compound	symmetry	system	method	mean atomic volume [Å^3/atom]	lab value
ordered Sn0.4Si0.6	R-3m, No. 166	-	GFN1-xTB (tight binding)	26	-
layered antiperovskite Li7O2Br3	-	-	r²SCAN	14	volume 14.66 Å³/atom (diffraction)
cubic perovskite YbCsCl3	Pm-3m, No. 221	under uniaxial strain of +0.8% in the [110] direction	r²SCAN	32	-
Pb3Mg2S5	R-3m, No. 166	under uniaxial strain of -2% in the [1-100] direction	r²SCAN+rVV10	22	-
Cd2Sn2BiAs3	C2	-	PET-MAD-S 1.6 (machine-learned potential)	30	-
Zn2Pt2LaSr	P-3m1, No. 164	-	r²SCAN	23	-
ErBa2PO6	Fm-3m, No. 225	under uniaxial strain of +1.6% in the [110] direction	OFR2	13	-
ZrBaN2	I-42d, No. 122	-	OFR2	19	-
LuCaNaH6	P-6, No. 174	-	r²SCAN+SOC	11	-
TiWSi3C5	P3m1, No. 156	under uniaxial strain of -2.4% in the [11-20] direction	PBEsol	11	-
ordered HgS0.75Se0.25	Pmm2, No. 25	-	r²SCAN	27	-
SrMg2SbBi	P3m1, No. 156	-	LDA	29	-
WKCsO2F4	Cm, No. 8	-1.5% equibiaxial strain in (001)	PBEsol	18	-
RuCoAl	Cmcm	-	HSE12	13	-
RbSbO2	C2/c, No. 15	-	HSE06	22	-
Cu3HfSe2S2	Cmm2, No. 35	-	r²SCAN+SOC	22	-